DFT results

Formula  Symmetry  System  Method  Remark  Result  lab value
Co2NiAl  Fm-3m, No. 225  -1.6% uniaxial strain along [111]  GGA-PBEsol  -  lattice parameter a 5.565 Å; crystallographic density Dx 7.847 g/cm3; mean nearest-neighbour distance 2.379 Å; minimum distance from Co to its nearest neighbors 2.379 Å; longest Co–neighbour distance in the first coordination sphere 2.420 Å; average strain perpendicular to the loading direction 0.280 %  -
Mg2GeO4  Fd-3m  at 5 GPa  HSE06+BSE  -  index of refraction at 589 nm (excitons included) 1.826  Mg2GeO4 (Fd-3m) at ambient pressure: refractive index = 1.769 (powder, at 589 nm, grain immersion in white light)
ordered Ta0.375Nb0.625  R32, No. 155  -  GGA-PBEsol  -  V/N 18.0 Å^3/atom  -
AuNiF6  P3, No. 143  -  PET-OMat-S (machine-learned potential)  -  isotropic aggregate VS 1.760 km/s; θD from elastic constants 240.8 K  -
Fe7Re6  R-3m, No. 166  -  r²SCAN  -  net spin moment 1.03 μB per atom  -
RbFeGaF6  P312  +1.2% shear strain between [0001] and [1-100]  rSCAN  -  net spin moment 0.44 μB per atom  -
CoSn4  P4/nbm, No. 125  +1% biaxial strain in the (001) plane, other dimensions held  HSE  -  theoretical bandgap energy 0.00 eV  -
VCr7  P4/mmm, No. 123  -  PET-OMat-S (machine-learned potential)  -  C44 83.20 GPa; Poisson's ratio from the Hill-averaged bulk and shear moduli 0.288; longitudinal wave velocity of the polycrystalline aggregate 6.984 km/s; isotropic aggregate VS 3.809 km/s; θD from elastic constants 556.7 K  -
Pb2HgSn3S6  C2/m, No. 12  -  HSE  -  absorption edge at α = 10 μm⁻¹ 1.253 eV; optical reflectance for 589 nm light 48.57 %; RI at 589 nm 4.904; k at 589 nm 1.813; RI at 193 nm 0.961; k at 193 nm 2.012  -
WTiSi2C4  P3m1, No. 156  P3m1 order with 30% unlike pairs  GGA-PBEsol  doubtful: the average over energy may be far from the value at the Fermi level itself, and can even change the other way  density of states within about 0.4 eV of the Fermi energy 0.329 states/eV per atom  -
NbW2AgAl5  C2, No. 5  -0.5% biaxial strain in the (100) plane  r²SCAN  -  longest Ag–neighbour distance in the first coordination sphere 3.006 Å; (100) out-of-plane strain 0.578 %  -
ZrMnPt2  I-4m2, No. 119  spins 120° spiral  GGA-PBEsol  -  density of states within about 0.4 eV of the Fermi energy 0.640 states/eV per atom; largest local magnetic moment (spin contribution) 3.334 Bohr magnetons; E − E(FM start) 87.07 meV per Mn atom  -
NpCl3  P63/m  -  GGA-PBEsol  -  absorption edge at α = 10 μm⁻¹ 3.196 eV; optical reflectance for 589 nm light 16.37 %; RI at 589 nm 2.358; k at 589 nm 0.041; RI at 193 nm 2.686; k at 193 nm 0.690  -
YRu  Pm-3m, No. 221  -  SevenNet-l3i5 (machine-learned potential)  -  V/N 19.9 Å^3/atom  -
NbI5  P-1, No. 2  -  HSE12  -  theoretical Eg^dir 1.695 eV  -
Cu2BiSbS2Cl4  Amm2, No. 38  -  r²SCAN  -  electron band mass 0.46 m_0  -
BeMnO2  I-42d, No. 122  -  HSE  not the ground state  bulk modulus B 163 GPa  -
ScAuV2O7  C2, No. 5  -  GGA-PBEsol  doubtful: two programs disagree under PBEsol  electron band mass 2.59 m_0  -
C23H11F5O2S2  P-1, No. 2  at 0.5 GPa  PET-OMat-S+D3(BJ) (machine-learned potential)  -  lowest zone-center optical phonon frequency (negative if imaginary) 32.42 cm-1  -
C6H10BrNO2  P-1, No. 2  -  r2SCAN+D3(BJ)  -  electron band mass 3.73 m_0  -
Ca4Cd2As2BiSb  Cm, No. 8  on the lattice of Ca4Mg2As2BiSb  GGA-PBEsol  -  theoretical Eg^dir 0.457 eV  -
CsKNa2Hg4P4  I4mm, No. 107  -  r²SCAN  -  V/N 27.2 Å^3/atom  -
HfNbN  P4/nmm, No. 129  -  PET-OMat-S (machine-learned potential)  -  V/N 14.2 Å^3/atom  -
delafossite ScCuO2  R-3m, No. 166  -  G0W0+BSE  -  index of refraction at 589 nm (excitons included) 2.603  -
Ir3NiGa2  P-3m1, No. 164  -  GGA-PBEsol  -  density of states within about 0.2 eV of the Fermi energy 0.830 states/eV per atom  -
In2AlSb3  Cmcm, No. 63  -  GGA-PBEsol  doubtful: the cells may differ in a second way, such as a distortion that only some of them made, so their differences needn't come from the stated change  density of states within about 0.4 eV of the Fermi energy 0.427 states/eV per atom  -
ZrNb2CrC4  R3m  -  GGA-PBEsol  -  density of states within about 0.2 eV of the Fermi energy 0.461 states/eV per atom; spin polarisation in the vicinity of the Fermi level 24.85 %; largest local magnetic moment (spin contribution) 1.608 Bohr magnetons  -
C4H21NO6  P2_1/m, No. 11  at 1 GPa  CHGNet 0.3.0+D3(BJ) (machine-learned potential)  without LO-TO splitting  highest-frequency Γ mode without LO–TO splitting 3230 cm-1  -
PbSnO3  I4/mcm, No. 140  -1.5% biaxial strain in the (001) plane  HSE  -  theoretical Eg^dir 3.928 eV; E(ε) − E(0) 5.479 meV/atom; average in-plane stress (tensile positive) -4.184 GPa  unstrained PbSnO3 (Fd-3m): band gap = 2.8 eV (powder, UV-vis diffuse reflectance)
Hg2MgTe3  I4/mmm  -  GGA-PBEsol  -  V/N 26.8 Å^3/atom  -
RuIrNi4Al2C  P4/mmm, No. 123  -  r²SCAN  -  V/N 11.6 Å^3/atom  -
Ga3AlNP3  Amm2  -  HSE  -  theoretical bandgap energy 0.25 eV  -